Simulation summary

formula; space group; case; functional; remark; result; measured
Ti2BAs; Cmcm; -; PBEsol; -; bulk modulus B 134 GPa; -
monoclinic C3H6N6O5; P2_1/c; external pressure of 3 GPa; r2SCAN+D3(BJ); without LO-TO splitting; highest optical phonon frequency at Γ 3608 cm^-1; -
Au5InS4; P-1; -; PET-OMat-S (machine-learned potential); -; heat of formation -0.11 eV per atom; -
Ca2Al2Se3Te2; P-3m1; -; rev-vdW-DF2; -; lowest optical phonon frequency at Γ (imaginary shown as negative) 29.96 cm^-1; -
monoclinic C4H4N8; P2_1/c; external pressure of 2 GPa; HSE06+D3(BJ); -; calculated band gap E_g 3.26 eV; -
tetragonal ordered Mg1.5Hg0.5Ag; P4/mmm; -; r2SCAN-L; -; heat of formation -0.16 eV per atom; -
monoclinic bismuth tungsten oxide (Bi2WO6); C2/m; (100) in-plane biaxial strain of -1%; PBEsol; -; "directionally averaged hole effective mass (harmonic mean) 1.937 m0; ΔE vs. the undeformed cell 2.499 meV per atom; average in-plane normal stress (+ tensile, − compressive) -2.708 GPa"; -
SiN2; Pa-3; +2.4% uniaxial strain along [001]; HSE06; -; "crystallographic density D_x 4.246 g cm⁻³; nearest-neighbor distance averaged over all atoms 1.599 Å; smallest first-neighbour distance of nitrogen 1.459 Å; maximum first-shell N–neighbour separation r_max 1.459 Å; mean strain normal to the load axis -0.351 %"; -
tetragonal Cs2FH4In; P4/mmm; -; SevenNet-0 (machine-learned potential); -; lowest optical phonon frequency at Γ (imaginary shown as negative) 39.06 cm^-1; -
rhombohedral cadmium indium tantalum oxide (Cd2InTaO6); R3; -; PBEsol; -; heat of formation -1.87 eV per atom; -
wurtzite-stannite Cu2GeS4Zn; -; -; HSE06; -; calculated band gap E_g 1.84 eV; band gap 2.0 eV (orthorhombic)
orthorhombic titanium vanadium molybdenum sulfide (Ti2VMoS8); Pmm2; -; rMS-RPBEl; -; "optical reflectivity at a wavelength of 589 nm 35.54 %; index of refraction at 589 nm 3.635; index of refraction at 193 nm 1.403; 193 nm extinction coefficient 2.004"; -
triclinic tantalum niobium molybdenum carbide (TaNb2MoC4); P-1; ordered, space group P-1; PBEsol; -; Debye temperature (elastic) 691.2 K; -
Pt3Co2; Cmmm; -; r2SCAN; -; lowest optical phonon frequency at Γ (imaginary shown as negative) 70.07 cm^-1; -
orthorhombic chromium titanium hafnium nitride (CrTi2HfN4); Cmmm; +0.5% axial strain in the [010] direction; PBEsol; -; volume per atom 9.6 Å³/atom; -
Al4Fe2IrRh; P4/mmm; on the lattice of Ti4Fe2IrRh; N12; -; "density of states within about 0.2 eV of the Fermi energy 0.759 states/eV per atom; largest atomic spin magnetic moment 0.000 Bohr magnetons"; -
tetragonal calcium tin telluride (CaSnTe2); P4/mmm; -; PET-MAD-S 1.6 (machine-learned potential); -; lowest optical phonon frequency at Γ (imaginary shown as negative) -34.76 cm^-1; -
wurtzite ZnO; P63mc; -2.4% biaxial strain in the (10-10) plane; SCAN+rVV10; -; volume per atom 11.5 Å³/atom; unstrained ZnO (P63mc): volume 11.90 Å³/atom (298 K, diffraction)
hexagonal Ce-Cu-Cd compound CeCuCd; P-62m; -; PBEsol; -; calculated band gap E_g 0.00 eV; -
trigonal Ag5Cu4Ge2Sb; P3m1; same cell size and shape as Ni5Cu4Ge2Sb; PBEsol; -; density of states within about 0.4 eV of the Fermi energy 0.241 states/eV per atom; -
trigonal rubidium copper chromium chloride (Rb2CuCrCl6); P-3m1; 120° spiral spin structure; LDA; -; "largest atomic spin magnetic moment 2.534 Bohr magnetons; E − E(FM start) -3.114 meV per Cr atom"; -
tetragonal Ti-Pt-Cu compound Ti3Pt12Cu; P4/mmm; -; HSE06; -; heat of formation -0.83 eV per atom; -
tetragonal Ta-Nb compound Ta5Nb4; I4/mmm; +1.5% axial strain in the [001] direction; r2SCAN; -; "unit cell dimension a 9.862 Å; c 3.354 Å; crystallographic density D_x 12.99 g cm⁻³; nearest-neighbor distance averaged over all atoms 2.854 Å; smallest first-neighbour distance of niobium 2.837 Å; maximum first-shell Nb–neighbour separation r_max 2.881 Å"; -
tetragonal Fe-Ir compound Fe7Ir; P4/mmm; -; PBEsol; -; lowest optical phonon frequency at Γ (imaginary shown as negative) 145.3 cm^-1; -